- Ag2AlGaTe4 (I-4): PBE+D3 reciprocal of the direction-averaged inverse hole effective mass 0.194 m₀, enthalpy of mixing ΔH_mix from the I-42d end members AgGaTe2 and AgAlTe2 1.292 meV per atom
- NbWMo2 (Fm-3m): r²SCAN lowest optical phonon frequency at Γ (imaginary shown as negative) 187.2 cm⁻¹, electron-phonon coupling strength λ 0.279, average distance an electron travels between collisions at 300 K 16.22 nm
- β-AgI (P6_3mc, #186): GGA-PBEsol bulk modulus B 34 GPa; vs expt.: bulk modulus = 24 GPa (295 K)
- KTaO3 (Pm-3m, #221): HSE06@PBE calculated minimum direct energy gap 4.555 eV; vs expt.: smallest direct gap = 4.15 eV (295 K, spectroscopic ellipsometry)
- wurtzite ZnO, +2% biaxial strain in (0001), no Poisson relaxation: AM05 reciprocal of the direction-averaged inverse hole effective mass 0.415 m₀, strain energy Es 8.188 meV per atom, average in-plane stress (tensile positive) 5.872 GPa; vs expt.: unstrained ZnO (P63mc): hole mass = 0.59 m_e (overall value)
- fluorite-type CoSi2, uniaxial [110] strain of +2%, laterally clamped: PET-MAD-S 1.6 (machine-learned potential) (remark: without LO-TO splitting) highest optical phonon frequency at Γ 303 cm⁻¹
- NaNCO (R3m, #160), 4 GPa: GW (G0W0@PBE) calculated VBM–CBM gap 7.79 eV
- wurtzite GaN (P63mc), +1.6% biaxial strain in the (11-20) plane, other dimensions held: HSE06@PBE calculated minimum direct energy gap 2.859 eV; vs expt.: unstrained GaN (hexagonal, P63mc): band gap = 3.4 eV
- TiPdGe (F-43m), at 20 GPa: GGA-PBEsol unit-cell parameter a 5.682 angstrom, density 8.214 g/cc, average distance from each atom to its closest neighbor 2.461 angstrom, shortest center-to-vertex distance in the Pd coordination polyhedron 2.461 angstrom, d_max from Pd to its first coordination shell 2.461 angstrom, ΔV/V -9.981 %
- TaMo2CN2 (P3m1), on the lattice of TaNb2CN2: GGA-PBEsol bulk resistivity at room temperature 35.5 micro-ohm cm
- YNiSb (F-43m, #216): GGA-PBEsol atomic volume 20.5 Å^3/atom; vs expt.: volume = 20.96 Å³/atom (diffraction)
- In2AlP3 (Imm2, #44): GGA-PBEsol unit-cell parameter a 4.056 angstrom, b lattice parameter 12.16 angstrom, cell parameter along the c axis 5.736 angstrom, density 4.103 g/cc, average distance from each atom to its closest neighbor 2.424 angstrom